Task: estimate the HSE06 result for ZrO(SO4) [P4/nmm, #129].
Answer: theoretical band gap 5.4 eV

Task: estimate the r²SCAN result for CsSn2Br5 [I4/mcm, #140].
Answer: theoretical band gap 2.7 eV
Measurements on CsSn2Br5 (I4/mcm) find an optical gap of 3.3 eV (powder, diffuse reflectance).

Q: What does r2SCAN+rVV10 give for K2HfS2F2 [C2/m, #12]?
A: The theoretical band gap is 2.3 eV.

Task: estimate the r2SCAN+rVV10 result for TaOI2 [Pmmn, #59].
Answer: theoretical band gap 1.1 eV

Q: What does PBE give for LiAg2HS2 [R3m]?
A: The theoretical band gap is 0.0 eV.

Q: What does HSE06 give for CaBeSiO4 [I-4]?
A: The theoretical band gap is 7.4 eV.

Q: What does r2SCAN+rVV10 give for CaInSnH [P3m1, #156]?
A: The theoretical band gap is 0.4 eV.

Task: estimate the r2SCAN+rVV10 result for CsSnIBr2 [Pmc21, #26].
Answer: theoretical band gap 0.6 eV
As measured, CsSnIBr2 (phase not stated) has an optical gap of 1.65 eV (Tauc plot).

Task: estimate the HSE06 result for rhombohedral BaTiO3 [R3m, #160].
Answer: theoretical band gap 4.0 eV
Experimentally, BaTiO3 (P4mm) has a band gap of 3.25 eV.

Q: What does PBE0 give for Li9Cr2F15 [Cm, #8]?
A: The theoretical band gap is 6.7 eV.

Q: What does G0W0 with spin-orbit coupling give for CsSbAsF7 [P1]?
A: The theoretical band gap is 7.9 eV.

Task: estimate the HSE06 result for MgAs2P2 [P21/c].
Answer: theoretical band gap 1.1 eV

Q: What does r²SCAN give for Zr(HPO3)2 [P-3m1, #164]?
A: The theoretical band gap is 4.9 eV.

Q: What does r2SCAN+rVV10 give for Rh2CuSb [Fm-3m, #225]?
A: The theoretical band gap is 0.0 eV.

Q: What does G0W0 with spin-orbit coupling give for CaHgO2 [R-3m, #166]?
A: The theoretical band gap is 4.2 eV.

Task: estimate the HSE06+D3 result for Te2BrCl [C2/m].
Answer: theoretical band gap 1.5 eV